crystal, symmetry, case, expt., functional, remark, top optical phonon [cm⁻¹]
orthorhombic ZnSiO3, Amm2, -, -, r2SCAN meta-GGA, without LO-TO splitting, 1003
orthorhombic BaPdAs2, Cmcm, -, -, r2SCAN meta-GGA, without LO-TO splitting, 196
monoclinic wolframite-type CuWO4, -, "(010)-plane biaxial strain: +3%, cell clamped out of plane", "unstrained CuWO4 (P-1): highest zone-centre phonon 905.9 cm⁻¹ (single crystal, Raman scattering)", DFT (PBEsol), not the ground state; without LO-TO splitting, 860
hexagonal ordered Sn0.5Ge0.5, P-6m2, -, -, PET-OMat-S (machine-learned potential), without LO-TO splitting, 236
Cs4TlI4Cl, I4, "+1.6% uniaxial strain along [100], other dimensions held", -, DFT (PBEsol), without LO-TO splitting, 111
cubic Hf2CuPd, Fm-3m, -, -, DFT-LDA, without LO-TO splitting, 152
rock-salt BaTe, Fm-3m, +1.5% biaxial strain in the (110) plane, -, PET-OMat-S (machine-learned potential), without LO-TO splitting, 87
trigonal HfCrSi2C4, P3m1, -, -, SevenNet-0 (machine-learned potential), without LO-TO splitting, 811
Mo2CGe, R3m, -, -, SevenNet-0 (machine-learned potential), without LO-TO splitting, 571
tetragonal Na2HgSe2, I4/mmm, "(001) biaxial strain, ε = +1.6%", -, DFT (PBEsol), without LO-TO splitting, 257
tetragonal ordered Sc0.2Al0.8N, I-4m2, under uniaxial strain of -2.25% in the [100] direction, -, r2SCAN meta-GGA, without LO-TO splitting, 858
monoclinic RbKAuAs, P2_1/m, "(010)-plane biaxial strain: -2.25%, cell clamped out of plane", -, r2SCAN meta-GGA, without LO-TO splitting, 216
tetragonal Pd2Cu2Zn, I4/mmm, -, -, DFT (PBEsol), without LO-TO splitting, 230
orthorhombic Nb3CuAu2Zn6, Cmmm, under uniaxial strain of -1.2% in the [010] direction, -, DFT (PBEsol), without LO-TO splitting, 238
hexagonal CuF3, P6_322, "(10-10)-plane biaxial strain: -3%, cell clamped out of plane", -, PET-MAD-S 1.6 (machine-learned potential), without LO-TO splitting, 581
TiCuAu, I4mm, -, -, MACE-MPA-0 (machine-learned potential), without LO-TO splitting, 241